Task: estimate the MACE-MPA-0 (machine-learned potential) result for MoCs2OBr5 (I4mm).
Answer: lowest optical phonon at the zone centre (negative if imaginary) -26.83 cm⁻¹

Task: estimate the DFT (PBEsol) result for Ga3V2 (C2/m).
Answer: density of states within about 0.2 eV of the Fermi level 0.441 states/eV per atom, shear modulus (Hill average) 78.19 GPa, Young's modulus (Hill average) 197.3 GPa, Poisson's ratio (Hill average) 0.262, longitudinal speed of sound in a polycrystal 5.746 km/s and transverse speed of sound in a polycrystal 3.265 km/s

Task: estimate the PET-MAD-S 1.6 (machine-learned potential) result for Rb2KIrCl6 (I4/m) (remark: doubtful: the cell is unstable against strain in DFT).
Answer: elastic constant C44 0.63 GPa and Poisson's ratio (Hill average) 0.393

Task: estimate the AM05 result for potassium (Im-3m) (ε_biax = -2% in the (001) plane).
Answer: volume 73.3 Å³/atom
In the lab, unstrained K (Im-3m) shows a volume of 75.62 Å³/atom (diffraction).

Task: estimate the MACE-MPA-0 (machine-learned potential) result for PtIrPr (Imma).
Answer: volume 19.7 Å³/atom

Q: What does PET-MAD-S 1.6 (machine-learned potential) give for ordered Na0.5Li0.5SnCl3 (R3)?
A: The energy of formation is -1.52 eV/atom.

Task: estimate the SevenNet-0 (machine-learned potential) result for Os3As2 (P-3m1).
Answer: elastic constant C11 293.2 GPa, elastic constant C12 268.7 GPa, elastic constant C13 194.8 GPa, elastic constant C33 234.4 GPa and elastic constant C44 0.13 GPa

Task: estimate the DFT (r2SCAN) result for silver indium selenide (R3m).
Answer: energy of formation -0.45 eV/atom
As measured, AgInSe2 (I-42d) has a formation enthalpy of -241.8 kJ/mol, or -0.6265 eV/atom.

Task: estimate the hybrid DFT (HSE06) result for beta-zinc pyrophosphate.
Answer: calculated band gap 5.88 eV

Q: What does DFT (PBEsol) give for NiNbTa (Ima2) (remark: without LO-TO splitting)?
A: The top optical phonon is 333 cm-1.

Task: estimate the hybrid DFT (HSE06) result for ZnAgBa4 (P4/mmm).
Answer: density of states within about 0.2 eV of the Fermi level 1.014 states/eV per atom, shear modulus (Hill average) 9.82 GPa, Young's modulus (Hill average) 24.11 GPa, elastic constant C11 33.96 GPa, elastic constant C12 5.33 GPa and elastic constant C13 6.74 GPa

Q: What does r2SCAN+D3(BJ)-ATM give for GaPTe2Se2 (P1)?
A: The calculated smallest direct gap is 1.481 eV.

Q: What does PET-OMat-S (machine-learned potential) give for Ga2Ag2GeO6 (C2/m) (at 9 gigapascals)?
A: The volume is 12.1 Å³/atom.

Q: What does DFT (r2SCAN) give for CuLaO2 (P63/mmc)?
A: The lattice constant a is 3.851 Å, the lattice constant c is 11.27 Å, the density is 5.381 g/cm³ and the mean distance to the nearest neighbour is 1.958 Å.

Q: What does DFT (LDA) give for Cd3Hg3Se2Te4 (Cm) (remark: doubtful: it includes the strain energy of another functional's geometry)?
A: The energy of formation is -0.27 eV/atom.

Q: What does BEEF-vdW give for BaCaAg2As2 (P-3m1) (-1% biaxial strain in the (11-20) plane) (remark: without LO-TO splitting)?
A: The top optical phonon is 185 cm-1.